When Sn₅Te₄ [#164] is calculated with r2SCAN+rVV10, the formation energy is -0.2 eV per atom.

When SmYMn2AlGe2Si [Amm2] is calculated with DFT-r2SCAN, the bulk modulus is 86 GPa.

When MoNi₂O₆ [#182] is calculated with r2SCAN+U, the formation energy is -1.1 eV per atom.

We ran r2SCAN+U+rVV10 on Nb₂FeO₇ [#2] and found that its calculated least direct gap is 2.19 eV.

When Ti₃AlO₆ [#14] is calculated with DFT-r2SCAN, the shear modulus is 103 GPa and the Young's modulus is 270 GPa.

We ran G₀W₀@HSE06 with spin-orbit coupling on GaSbTe [#166] and found that its inversion energy by G0W0 (negative if inverted) is 0.61 eV and its margin of the class by G0W0 is 0.61 eV.

When GeWO₄ [#12] is calculated with DFT-HSE06, the calculated least direct gap is 1.63 eV, the density is 8.76 g/cm³ and the energy above competing phases is 56 meV/atom.

We ran DFT-r2SCAN on TaHfGa₂N₅ [#186] and found that its formation energy is -1.0 eV per atom.

We ran r2SCAN+rVV10 on Cu3SF [P212121] and found that its net magnetic moment is 0.0 μB per atom.

We ran r2SCAN+rVV10 on Cd₃TeSe₂ [#44] and found that its net magnetic moment is 0.0 μB per atom.

When CuCl₂ [#14] is calculated with r2SCAN+U, the calculated band gap is 1.0 eV.

We ran DFT-r2SCAN on ZrGe₂N₄ [#91] and found that its volume is 11 Å³ per atom.

When Ir₅CaSi₃ [#11] is calculated with DFT-r2SCAN, the density is 13.25 g/cm³, the energy above competing phases is 17 meV/atom, the cohesive energy is 6.55 eV/atom and the states at Fermi level is 0.34 per eV per atom.

When Ag₂Cr₅V₃ [#99] is calculated with DFT-r2SCAN (remark: the magnetic order is undecided), the net magnetic moment is 0.1 μB per atom.

We ran DFT-r2SCAN on GaSr₃O₂ [#59] and found that its volume is 22 Å³ per atom.

We ran DD-r2SCANH with spin-orbit coupling on Th10Hf5TiO32 [P2] and found that its excess of the least direct gap over the band gap by DD-r2SCANH is 0.07 eV.

When Fe₂TcB [#82] is calculated with DFT-r2SCAN, the shear modulus is 98 GPa and the Young's modulus is 256 GPa.

When Ba3GaTiN4 [C2] is calculated with DFT-r2SCAN, the formation energy is -1.0 eV per atom.

We ran DFT-HSE06 on WMoS4 [Pmm2] and found that its calculated band gap is 1.8 eV. Experimentally, WMoS4 (alloy, P63/mmc) has a band gap of 1.4 eV (photoluminescence at ambient conditions).

We ran r2SCAN+rVV10 on SnFe₄Se₃S₂ [#1] and found that its largest atomic moment is 3.02 μB and its magnetisation is 0.00 T.

We ran DFT-r2SCAN on ScMn₂YO₆ [#157] and found that its formation energy is -3.0 eV per atom.

We ran DFT-r2SCAN on CsMn2TeF3 [I-4m2] and found that its largest atomic moment is 4.06 μB, its magnetisation is 0.00 T and its lead of parallel spins over the best other order is -62 meV per magnetic atom.

We ran DFT-r2SCAN on Ba₂GeSiP₄ [#1] and found that its formation energy is -0.7 eV per atom.

We ran r2SCAN+rVV10 on YNiTiS5 [C2/m] and found that its density is 4.03 g/cm³, its energy above competing phases is 77 meV/atom, its cohesive energy is 5.10 eV/atom and its states at Fermi level is 0.12 per eV per atom.